1. BaLaNbVO6 (#49): r2SCAN volume 13.1 Å³ per atom
2. Tl2HgF4 (#65): r2SCAN+rVV10 volume 22.5 Å³ per atom
3. NaCuMn2O6 (#63): r2SCAN+rVV10 volume 11.7 Å³ per atom
4. Ba7Fe2O10 (#139): r2SCAN+U volume 18.1 Å³ per atom
5. TaIr3B2 (P6/mmm): PBE volume 12.8 Å³ per atom
6. Ni3V2O8 (#166): r2SCAN+U volume 10.7 Å³ per atom; vs expt.: Ni3V2O8 (Cmce): volume = 10.65 Å³/atom (diffraction)
7. Mn2Ir2Al (#139): r2SCAN volume 13.9 Å³ per atom
8. Ni3MnO4 (Pm-3m): r2SCAN+U volume 9.6 Å³ per atom